DFT results

| Formula | Symmetry | Case | Theory | Remark | Result | experiment |
|---|---|---|---|---|---|---|
| BeBaSbH | P3m1 | - | r2SCAN+D4 | - | lowest optical-branch frequency at the BZ center (negative for an imaginary mode) 108.9 cm^-1; one-third of the trace of the high-frequency dielectric tensor 8.966; long-wavelength refractive index n∞ averaged over polarisation directions 2.994; birefringence n∥ − n⊥ relative to the optic axis -0.297 | - |
| PbSnSr2O6 | Cm | - | DSH | - | computed electronic band gap 3.96 eV | - |
| MoSi2-type PdTi2 | - | - | LDA | - | volume per atom 15.1 Å³ per atom | volume = 16.00 Å³/atom (diffraction) |
| SnAs2O6F2 | P-3m1 | - | GAM | - | one-third of the trace of the high-frequency dielectric tensor 2.751; long-wavelength refractive index n∞ averaged over polarisation directions 1.659 | - |
| ZnMg2Se2Te | I-4m2 | lattice fixed to that of Cd2ZnSe2Te | HSEsol | - | computed smallest direct gap 2.287 eV | - |
| Li6S2Se | I4/mmm | - | TASK | - | hole conductivity effective mass (directional harmonic mean) 0.833 mₑ | - |
| ordered MnIn0.5Ga0.5 | P4/mmm | - | r2SCAN | - | lowest optical-branch frequency at the BZ center (negative for an imaginary mode) 89.96 cm^-1 | - |
| AlMg3N3 | P4/mmm | - | RPA@r2SCAN | - | E_f -0.65 eV per atom | - |
| TiMoAl4 | Amm2 | - | HSE06 | - | volume per atom 15.3 Å³ per atom | - |
| Cd2Pb3S5 | R-3m | - | rev-vdW-DF2 | - | hole conductivity effective mass (directional harmonic mean) 0.595 mₑ | - |
| GaSi5 | P-6m2 | - | r2SCAN+SOC | - | computed electronic band gap 0.00 eV | - |
| HgCd2MgSe4 | P3m1 | - | PBEsol | without LO-TO splitting | highest optical phonon frequency at Γ 282 cm^-1 | - |
| MoW2Ta2 | I4mm | +3% axial strain in the [100] direction | LDA | - | volume per atom 16.2 Å³ per atom | - |
| PtAu7 | Fm-3m | - | HSE06 | - | computed electronic band gap 0.00 eV | - |
| TaW3Si8 | P4/mmm | - | PBEsol | - | volume per atom 13.6 Å³ per atom | - |
| IrRh3In4 | Im-3m | - | RPA@r2SCAN | - | ΔH_mix relative to RhIn (Pm-3m) and IrIn (Pm-3m) 0.663 meV atom⁻¹ | - |
| γ-Si3N4 | Fd-3m | +3% uniaxial strain along [111] | r2SCAN | without LO-TO splitting | highest optical phonon frequency at Γ 953 cm^-1 | unstrained Si3N4 (P63/m): highest zone-centre phonon = 1047 cm⁻¹ (Raman) |
| In2ScN3 | Cmc21 | - | LDA | - | hole conductivity effective mass (directional harmonic mean) 0.762 mₑ | - |
| AgCuSrGeS3Se | P1 | - | PBEsol | - | bulk elastic modulus 51 GPa | - |
| In2BP3 | I-4m2 | - | PBEsol | - | VRH shear modulus G 40.32 GPa; Young's modulus E in the Hill approximation 104.6 GPa; C11 141.4 GPa; C12 40.15 GPa; C13 65.40 GPa | - |
| D03 Fe3Ga | Fm-3m | - | HSE12 | - | density of states within about 0.2 eV of the Fermi energy 0.559 states/eV per atom; electron spin polarization in an energy window around EF 33.52 %; maximum local spin moment 3.427 μB | ordered moment = 1.5 μB (for Fe, 298 K, site A) |
| Ni2CoIrSi2 | P4mm | lattice fixed to that of IrPdNi2Si2 | SevenNet-l3i5 (machine-learned potential) | - | lowest optical-branch frequency at the BZ center (negative for an imaginary mode) 92.17 cm^-1 | - |
| Rb3CsH4Se4 | P1 | -2% axial strain in the [100] direction | r2SCAN | - | static dielectric constant ε0 5.8 | - |
| PbCd5Te3S3 | P1 | - | LDA | doubtful: it includes the strain energy of another functional's geometry | ΔH_mix relative to PbCd5S6 (R3) and PbCd5Te6 (R3) -9.204 meV atom⁻¹ | - |